- tetragonal Co2LaSi2Y (P4mm): r²SCAN formation energy -0.66 eV/atom
- monoclinic CeCl5Pm (P21/m): r²SCAN+U formation energy -2.58 eV/atom
- triclinic Cl6CrV2 (P-1): r²SCAN+U+rVV10 formation energy -1.52 eV/atom
- TlFe(AsO4)2 (I-4m2): r²SCAN+U formation energy -1.29 eV/atom
- trigonal Ga2ScThZn2 (P-3m1): r²SCAN formation energy -0.59 eV/atom
- Y2Ni15Zn2 (R-3m): r²SCAN formation energy -0.21 eV/atom
- Nb3V3Pt2 (R32): r²SCAN formation energy -0.45 eV/atom
- Pd4Pt4Zn (I4/mmm): r²SCAN formation energy -0.17 eV/atom
- orthorhombic Ag3Sn (Cmcm): r²SCAN formation energy 0.02 eV/atom [measured: Ag3Sn (Pmmn): formation enthalpy = -18.76 kJ/mol (298.15 K, solid-state EMF at 327-427 K)]
- tetragonal BCuLaO5Ra (P4bm): r²SCAN formation energy -2.68 eV/atom
- NiPt6Cu5 (P2/m): r²SCAN formation energy -0.15 eV/atom
- triclinic Br2O15S4 (P1): r²SCAN+rVV10 formation energy -0.86 eV/atom